Computed values

Formula & Symmetry & Method & Result & measured \\
\hline
BiNi$_{2}$FeO$_{6}$ & R3 & r²SCAN+U & Ni-site μ$_{spin}$ magnitude (incl. SOC) 1.66 μ_B; Fe-site μ$_{spin}$ magnitude (incl. SOC) 3.96 μ_B; total spin mag. moment incl. SO coupling 5.00 μB per formula unit & - \\
HfZr$_{4}$Zn$_{3}$ & P4/mmm & r²SCAN & formation energy -0.22 eV/atom & - \\
Sr2NiTeO6 & P21/c & HSE & calculated E$_{g}$ (direct) 3.83 eV; calculated fundamental gap including spin–orbit effects 3.83 eV & Sr2NiTeO6 (C2/m): band gap 3.97 eV (powder, diffuse reflectance), optical gap 3.71 eV (from a Tauc plot for direct transitions, at 298 K, by diffuse reflectance, on a powder) \\
Zn$_{2}$InGa$_{9}$ & P6/mmm & r²SCAN & ⟨V$_{Bader}$⟩(Zn) 15.1 Å^3; ⟨V$_{Bader}$⟩(In) 26.1 Å^3; ⟨V$_{Bader}$⟩(Ga) 19.0 Å^3 & - \\
YSc9Zr2 & P4/mmm & r²SCAN & shear modulus 31.7 GPa; Young's modulus of elasticity 80.2 GPa; Poisson's ratio 0.26; volumetric mass density 3.68 g/cm3; K 56.5 GPa; universal anisotropy factor A$_{U}$ 0.80 & - \\
Fr$_{3}$Sb$_{2}$Br$_{9}$ & P$\bar{3}$m1 & r²SCAN+rVV10 & effective mass of electrons 0.45 mₑ & - \\
TaRu & Pmma & r²SCAN & interband part of Im ε(ω) at a photon energy of 0.5 eV 48; interband part of Im ε(ω) at a photon energy of 0.75 eV 41; interband part of Im ε(ω) at a photon energy of 1 eV 31; interband part of Im ε(ω) at a photon energy of 1.25 eV 38; interband part of Im ε(ω) at a photon energy of 1.5 eV 33; interband part of Im ε(ω) at a photon energy of 2 eV 28 & - \\
Sr$_{4}$Bi$_{2}$O & I4mm & r²SCAN shifted to the HSE06 gap + spin-orbit coupling & ordinary refractive index at 589 nm 3.25; RI at 589 nm (along c) 3.49 & - \\
SrMg6Zn2 & P4/mmm & r²SCAN & interband part of Im ε(ω) at a photon energy of 0.5 eV 68; interband part of Im ε(ω) at a photon energy of 0.75 eV 49; interband part of Im ε(ω) at a photon energy of 1 eV 35; interband part of Im ε(ω) at a photon energy of 1.25 eV 35; interband part of Im ε(ω) at a photon energy of 1.5 eV 20; interband part of Im ε(ω) at a photon energy of 2 eV 17 & - \\
Rb$_{2}$KUBr$_{8}$ & P2/m & r²SCAN+U & U-site μ$_{spin}$ magnitude (incl. SOC) 1.16 μ_B; total spin mag. moment incl. SO coupling 0.94 μB per formula unit & - \\
Y$_{4}$SeS$_{3}$ & Pm$\bar{3}$m & r²SCAN & unscreened Drude ħω_p 6.60 eV; energy of the lowest-lying plasmon 2.99 eV; width of the transparent window on the high-energy side of the plasmon 0.00 eV; −ε′/ε″ (633 nm) 4.1; solar absorptance of an opaque sample 22 %; daylight transmission at 10 nm thickness 79 % & - \\
Cs$_{2}$LiAmI$_{6}$ & Fm$\bar{3}$m & r²SCAN+rVV10 & Cs 5p orbital occupancy per atom 6.0; centre of gravity of the occupied Cs 5p states with respect to the top of the valence band -7.84 eV; Am 6d orbital occupancy per atom 2.1; Am 5f orbital occupancy per atom 6.4; centre of gravity of the occupied Am 5f states with respect to the top of the valence band -0.92 eV; I 5p orbital occupancy per atom 5.4 & - \\
Mo$_{2}$Ga$_{2}$Al$_{7}$ & C2/m & r²SCAN & unscreened Drude ħω_p 3.20 eV; minimum unscreened plasma energy over polarizations 1.93 eV; energy of the lowest-lying plasmon 17.30 eV; solar absorptance of an opaque sample 49 %; daylight transmission at 10 nm thickness 20 %; spectral width of the indefinite-permittivity range 0.00 eV & - \\
dicesium selenide & Pnma & r²SCAN+rVV10 & hole effective mass along b 1.8 mₑ; m$_{h}$* (∥ c) 2.0 mₑ; effective mass of holes in the a direction 4.2 mₑ & - \\
Y4PdSn3 & Pmm2 & r²SCAN & ε′(633 nm) 0.33; absorptive part ε$_{2}$ of the complex permittivity for 633 nm light 13 & - \\
SnW$_{2}$O$_{8}$ & P2/c & r²SCAN & O 2p orbital occupancy per atom 4.8; centre of gravity of the occupied O 2p states with respect to the top of the valence band -2.31 eV & - \\
Tl$_{2}$SnF$_{6}$ & P$\bar{3}$m1 & r²SCAN & Tl 6s orbital occupancy per atom 1.9; centre of gravity of the occupied Tl 6s states with respect to the top of the valence band -1.22 eV; Tl 6p orbital occupancy per atom 0.4; centre of gravity of the occupied Tl 6p states with respect to the top of the valence band -2.76 eV; Sn 5s orbital occupancy per atom 0.5; centre of gravity of the occupied Sn 5s states with respect to the top of the valence band -6.17 eV & - \\
RbClF$_{2}$ & P6$_{3}$/mmc & r²SCAN & distance to the convex hull 19 meV/atom; cohesive energy of the solid 2.76 eV/atom; volumetric mass density 2.55 g/cm3 & - \\
RbNbO(AsO$_{4}$)Cl & P4/nmm & r²SCAN shifted to the HSE06 gap & ordinary refractive index at 589 nm 1.72; RI at 589 nm (along c) 1.83 & - \\
Tl$_{3}$Pu$_{2}$HfSe$_{6}$ & C2/m & r²SCAN+rVV10 & distance between the nearest hafnium and selenium atoms 2.70 angstrom; distance between the nearest plutonium and selenium atoms 2.92 angstrom; distance between the nearest thallium and selenium atoms 3.24 angstrom & - \\
Y$_{2}$Se$_{2}$S & C2/m & r²SCAN+rVV10 & ⟨V$_{Bader}$⟩(Y) 15.1 Å^3; ⟨V$_{Bader}$⟩(Se) 36.5 Å^3; ⟨V$_{Bader}$⟩(S) 36.7 Å^3 & - \\
BiN$_{2}$F$_{5}$ & Immm & r²SCAN+rVV10 & distance to the convex hull 62 meV/atom; cohesive energy of the solid 3.54 eV/atom; volumetric mass density 4.04 g/cm3; formation energy with SOC -1.408 eV/atom & - \\
CaAu2GaAl & I-4m2 & r²SCAN & principal EFG component V$_{zz}$ at the Ca site 2.16 ×10²¹ V/m²; EFG asymmetry parameter η at the Ca site 0.00; Ca quadrupolar coupling magnitude 2.13 MHz; maximum calcium nuclear quadrupole resonance (NQR) frequency 0.456 MHz; principal EFG component V$_{zz}$ at the Ga site -1.22 ×10²¹ V/m²; EFG asymmetry parameter η at the Ga site 0.00 & - \\
NdScSi & I4/mmm & r²SCAN & CIELAB lightness 74; CIELAB a* (+ red, − green) 2; colour coordinate b* 1; chroma C* 3 & - \\
LiTiVO5 & C2/c & r²SCAN & ⟨V$_{Bader}$⟩(Li) 3.9 Å^3; ⟨V$_{Bader}$⟩(Ti) 6.8 Å^3; ⟨V$_{Bader}$⟩(V) 7.2 Å^3; ⟨V$_{Bader}$⟩(O) 15.0 Å^3 & - \\
Ba$_{2}$AlSe$_{4}$ & P2$_{1}$/c & r²SCAN+rVV10 & Ba 5p orbital occupancy per atom 6.0; centre of gravity of the occupied Ba 5p states with respect to the top of the valence band -12.44 eV; Al 3p orbital occupancy per atom 1.7; Se 4p orbital occupancy per atom 5.0; centre of gravity of the occupied Se 4p states with respect to the top of the valence band -1.88 eV & - \\
Mg15Sb & P-6m2 & r²SCAN & spectral width of the indefinite-permittivity range 0.00 eV; mean interband ε″ (800–2500 nm) 83 & - \\
V$_{3}$RuIr$_{2}$ & P4/mmm & r²SCAN & mean interband ε″ (800–2500 nm) 38 & - \\
Cr5Se8 & C2/m & r²SCAN & maximum ρλ over the transport axes 60.2 ×10⁻¹⁶ Ω m²; transport spin polarisation 88 % & - \\
Ni(NO$_{3}$)$_{2}$·2H$_{2}$O & P2$_{1}$/c & r²SCAN+U+rVV10 & stiffness coefficient c$_{46}$ -2.4 GPa & - \\
AgGeS$_{2}$ & Pmn2$_{1}$ & HSE & calculated E$_{gap}$ 0.00 eV & - \\
Ni$_{2}$PuO$_{6}$ & Pnnm & r²SCAN+U & formation energy -1.54 eV/atom & - \\